| Crystal | Symmetry | Case | Theory | Remark | Result | lab value |
|---|---|---|---|---|---|---|
| YAlWSe6 | No. 149 | - | PBEsol | - | formation energy -0.70 eV per atom | - |
| Ba2GaTaO6 | No. 225 | - | LC-ωPBE | - | theoretical band gap 11.09 eV | - |
| Y2Ir2In | No. 71 | +1.5% isotropic strain within the (100) plane | r2SCAN | without LO-TO splitting | highest zone-center phonon frequency 185 cm⁻¹ | - |
| ZnCo3Al2 | No. 123 | - | HSE06 | - | density of states within about 0.2 eV of the Fermi level 0.205 states/eV per atom | - |
| In2Ga2AsP2Sb | P2 | - | r2SCAN | without LO-TO splitting | highest zone-center phonon frequency 312 cm⁻¹ | - |
| MnCo3Ga4 | No. 123 | - | PBEsol | - | density of states within about 0.2 eV of the Fermi level 0.435 states/eV per atom; spin polarisation near the Fermi level 0.34 %; largest spin moment on one atom 2.365 μB | - |
| In3GaP3As | Pm | -2.25% biaxial strain in the (001) plane, other dimensions held | PBEsol | - | lowest optical phonon at the zone centre (negative if imaginary) 47.87 cm⁻¹ | - |
| LaCuSe2 | No. 166 | - | PBEsol | without LO-TO splitting | highest zone-center phonon frequency 325 cm⁻¹ | - |
| Zr4CdAg | No. 123 | - | LDA | - | theoretical band gap 0.00 eV | - |
| Sr3TiAl2O9 | P-3m1 | - | MACE-MPA-0 (machine-learned potential) | without LO-TO splitting | highest zone-center phonon frequency 674 cm⁻¹ | - |
| tilasite (CaMgAsO4F) | - | at a pressure of 8 GPa | PBEsol | - | volume 11.2 Å³ per atom | CaMgAsO4F (C2/c) at ambient pressure: volume 12.11 Å³/atom (diffraction) |
| AgPbBi | No. 12 | - | N12 | doubtful: the cells may differ in a second way, such as a distortion that only some of them made, so their differences needn't come from the stated change | density of states within about 0.2 eV of the Fermi level 0.308 states/eV per atom | - |
| fluorite-type ErH2 | - | +1% isotropic strain within the (110) plane | LDA+U | - | net magnetic moment 0.95 μB per atom | - |
| HgSb2Se2Cl2 | No. 12 | - | HSE06 | - | theoretical smallest direct gap 1.450 eV | - |
| LaYCu2Si2 | No. 164 | - | HSE06 | - | volume 20.0 Å³ per atom | - |
| CsLiPbF6 | P312 | - | r2SCAN | - | density 4.455 g/cm³; mean distance to the nearest neighbour 2.162 Å; lattice constant a 5.494 Å; lattice constant c 6.573 Å; mean distance from the Li site to its 6 nearest neighbours 2.055 Å | - |